First-principles data

HSE06 predicts that ScRh3 (Pm-3m) has a lattice constant a of 3.885 Å. When it is measured, a = 3.898 Å (diffraction).
HSEsol gives rock-salt magnesium sulfide (#225) a lattice constant a of 5.166 Å. In the lab, it shows a = 5.19 Å (NaCl, 298 K).
LAK predicts that Mn3B4 (manganese boride) (#71) has a lattice constant a of 2.959 Å, a lattice constant b of 3.088 Å and a lattice constant c of 13.019 Å. When it is measured, a = 2.96, b = 3.032, c = 12.86 Å (diffraction, on the paper's own axes).
vdW-DF-cx predicts that YAuGe (yttrium gold germanide) (#186) has a lattice constant a of 4.422 Å and a lattice constant c of 7.228 Å. When it is measured, a = 4.406, c = 7.301 Å (single crystal, 295 K, single-crystal X-ray diffraction).
rVV10 predicts that intermetallic YGa (#63) has a lattice constant a of 4.358 Å, a lattice constant b of 10.937 Å and a lattice constant c of 4.079 Å. In experiments on it, a = 4.302, b = 10.86, c = 4.073 Å (diffraction, on the paper's own axes).
PBEsol gives TaCl5 (tantalum pentachloride) (#12) a lattice constant a of 19.301 Å, a lattice constant b of 18.197 Å, a lattice constant c of 6.081 Å and a cell angle β of 90.55 degrees.
PBE+D3 predicts that C15 Co2Ta has a lattice constant a of 6.664 Å. When it is measured, a = 6.752 Å (C15).
r2SCAN+D4 gives cubic Laves phase Ir2Y a lattice constant a of 7.519 Å. As measured, it has a = 7.524 Å (C15 Cu2Mg type).
r2SCAN+rVV10 predicts that BiMg2VO6 (bismuth magnesium vanadium oxide) (#62) has a lattice constant a of 12.147 Å, a lattice constant b of 5.437 Å and a lattice constant c of 7.887 Å.
B3LYP predicts that full-Heusler Ru2SnTi has a lattice constant a of 6.302 Å.
rev-vdW-DF2 predicts that CaFeO6Si2 (#15) has a lattice constant a of 9.964 Å, a lattice constant b of 8.871 Å, a lattice constant c of 5.200 Å and a cell angle β of 103.56 degrees. Experiment gives CaFeO6Si2 (C2/c) a = 9.843, b = 9.007, c = 5.24 Å (1.4 K, powder neutron diffraction, on the paper's own axes).
RPBE predicts that BaEu2ZnO5 (barium europium zinc oxide) (#62) has a lattice constant a of 12.749 Å, a lattice constant b of 5.881 Å and a lattice constant c of 7.386 Å. In experiments on BaEu2ZnO5 (Pnma), a = 7.179, b = 12.536, c = 5.791 Å (orthorhombic green phase (BaY2CuO5 type), (Pbnm setting, x-ray powder Rietveld refinement, on the paper's own axes).